Computed values

## CdS3Zn2 (P3m1, #156)
HSE06 hybrid DFT results
calculated max. energy gap near EF: 2.538 eV
calculated energy gap between occupied and unoccupied states: 2.538 eV

## Bi2Cl8Hg3S2 (C2/m, #12), Pb_Bi, Pb doping level: 16.7%
HSE06@PBE results
calculated max. energy gap near EF: 3.176 eV
calculated energy gap between occupied and unoccupied states: 0.652 eV
total spin magnetic moment of the cell: 1 μB
maximum local spin moment: 0.158 μB
expt.: undoped Bi2Cl8Hg3S2 (C2/m): band gap = 3.26 eV (optical measurement)

## Mg4S3Te (Pm, #6), Sb_Te (site 2 of 2), 1-in-4 replacement
DFT (PBEsol) results
calculated max. energy gap near EF: 0.958 eV
calculated energy gap between occupied and unoccupied states: 0.000 eV

## Al3As5In3P (P3m1, #156)
SCAN results
calculated max. energy gap near EF: 0.834 eV
calculated energy gap between occupied and unoccupied states: 0.834 eV

## HfPtSi (F-43m, #216)
PBE0@PBE results
calculated max. energy gap near EF: 2.158 eV
calculated energy gap between occupied and unoccupied states: 2.158 eV

## germanium nitride (Ge3N4) (P31c, #159)
DFT (PBE) results
calculated max. energy gap near EF: 1.981 eV
calculated energy gap between occupied and unoccupied states: 1.981 eV

## H2CoO2 (C2/m), neutral H vacancy, 30-atom cell
rVV10 results
remark: doubtful
calculated max. energy gap near EF: 0.240 eV

## wurtzite boron nitride, S_N, 1-in-18 replacement
DFT (PBE) results
calculated max. energy gap near EF: 4.144 eV
calculated energy gap between occupied and unoccupied states: 0.000 eV
expt.: undoped BN (hexagonal, P63/mmc): band gap = 5.96 eV (indirect)

## HfO8Ti3 (Pm, #6), neutral V_O (site 5 of 8), periodic cell with 24 atoms
DFT (PBEsol) results
calculated max. energy gap near EF: 2.281 eV
calculated energy gap between occupied and unoccupied states: 0.526 eV

## Ga3InO8Zn2 (R-3m, #166), neutral Li_i, periodic cell with 28 atoms
PBE+D3(BJ) results
calculated max. energy gap near EF: 1.673 eV
calculated energy gap between occupied and unoccupied states: 0.000 eV

## zinc sulphide (ZnS) (P3m1, #156), Se_S, 1-in-18 replacement
PBE0@PBE results
calculated max. energy gap near EF: 3.867 eV
calculated energy gap between occupied and unoccupied states: 3.867 eV
expt.: undoped ZnS (phase not stated): band gap = 3.68 eV (bulk, approximate value)

## alpha-LiNOSi, neutral Li_i, periodic cell with 32 atoms
DFT (PBE) results
calculated max. energy gap near EF: 4.522 eV
calculated energy gap between occupied and unoccupied states: 0.000 eV

## Cu2AlGaSe4 (I-4), neutral Cu-on-Al antisite, 40-atom cell
DFT (PBE) results
calculated max. energy gap near EF: 0.361 eV
calculated energy gap between occupied and unoccupied states: 0.000 eV
expt.: undoped CuAl0.5Ga0.5Se2 (alloy): band gap = 2.21 eV (single crystal, 10 K, from A exciton series, wavelength-modulated reflectivity)

## Al3As2P (Cm, #8)
DFT (PBE) results
calculated max. energy gap near EF: 1.448 eV
calculated energy gap between occupied and unoccupied states: 1.448 eV

## platinum ditelluride (PtTe2), atomically thin sheet
PW91 results
calculated max. energy gap near EF: 0.694 eV
calculated energy gap between occupied and unoccupied states: 0.694 eV

## Cd2Cl6Hg, neutral V_Cd in a sheet, periodic cell with 27 atoms
DFT (PBEsol) results
calculated max. energy gap near EF: 2.764 eV
calculated energy gap between occupied and unoccupied states: 0.179 eV

## double perovskite AlH6LiNa2, Zn_Li, 1-in-4 replacement
r2SCAN meta-GGA results
calculated max. energy gap near EF: 2.345 eV
calculated energy gap between occupied and unoccupied states: 0.000 eV

## rhombohedral sodium niobate (R3c, #161), Li_Na, 1-in-8 replacement
DFT-LDA results
calculated max. energy gap near EF: 2.786 eV
calculated energy gap between occupied and unoccupied states: 2.786 eV
expt.: undoped NaNbO3 (Pbcm): band gap = 3.48 eV

## Cs2Mg2Br3I3 (Pm), Te substituting for I (site 1 of 3), 16.7% Te
DFT (PBEsol) results
calculated max. energy gap near EF: 2.543 eV
calculated energy gap between occupied and unoccupied states: 0.000 eV

## MgGe2Br6 (P-3m1)
HSE06@PBE results
calculated max. energy gap near EF: 3.129 eV
calculated energy gap between occupied and unoccupied states: 3.129 eV

## MgZn4O5 (C2/m)
r2SCAN meta-GGA results
calculated max. energy gap near EF: 2.094 eV
calculated energy gap between occupied and unoccupied states: 2.094 eV
expt.: Mg0.2Zn0.8O (wurtzite, P63mc): band gap = 3.58 eV (film, 300 K, UV-Vis transmittance and reflectance)

## BTO (BaTiO3) (Pm, #6), neutral V_Ba, periodic cell with 30 atoms
HSE06 hybrid DFT results
calculated max. energy gap near EF: 2.350 eV
calculated energy gap between occupied and unoccupied states: 0.283 eV
total spin magnetic moment of the cell: 2 μB
maximum local spin moment: 0.426 μB
expt.: BaTiO3 (P4mm): band gap = 3.3 eV (n-type)

## Al2Ga3N6Sc (P3m1, #156)
RPBE results
calculated max. energy gap near EF: 2.812 eV
calculated energy gap between occupied and unoccupied states: 2.812 eV

## GeHfN8Si4 (I-4, #82), neutral Li_i, periodic cell with 28 atoms
DFT (PBEsol) results
calculated max. energy gap near EF: 1.496 eV
calculated energy gap between occupied and unoccupied states: 0.000 eV

## Ge2N2O (Cm, #8)
PBE0 results
calculated max. energy gap near EF: 4.717 eV
calculated energy gap between occupied and unoccupied states: 4.717 eV

## BiCl2CuS (Cmcm, #63), neutral Bi_i, periodic cell with 30 atoms
DFT-LDA results
calculated max. energy gap near EF: 0.525 eV
calculated energy gap between occupied and unoccupied states: 0.000 eV
expt.: undoped BiCl2CuS (Cmcm): band gap = 1.44 eV (polycrystal, optical transmission)

## tetragonal TlInTe2 (I4/mcm), Hg substituting for Tl, 1 in 8
PBEsol0 results
remark: doubtful
calculated max. energy gap near EF: 0.629 eV
expt.: undoped TlInTe2 (I4/mcm): band gap = 0.86 eV (indirect)

## NiN2O6 (Pa-3)
r2SCAN meta-GGA results
calculated max. energy gap near EF: 2.906 eV
calculated energy gap between occupied and unoccupied states: 2.906 eV

## calcite CaCO3 (R-3c)
HSE06@PBE results
calculated max. energy gap near EF: 7.223 eV
calculated energy gap between occupied and unoccupied states: 7.223 eV

## Ga3InSe4 (P3m1, #156), neutral V_In, periodic cell with 32 atoms
PBE0 results
calculated max. energy gap near EF: 0.223 eV
calculated energy gap between occupied and unoccupied states: 0.000 eV
maximum local spin moment: 0.231 μB

## Ga5N6Sc (R3, #146)
r2SCAN meta-GGA results
calculated max. energy gap near EF: 2.636 eV
calculated energy gap between occupied and unoccupied states: 2.636 eV

## AlAs3Ba3 (Cmce, #64), neutral V_As (next to 2 Al), periodic cell with 28 atoms
HSE03 results
calculated max. energy gap near EF: 0.831 eV
calculated energy gap between occupied and unoccupied states: 0.000 eV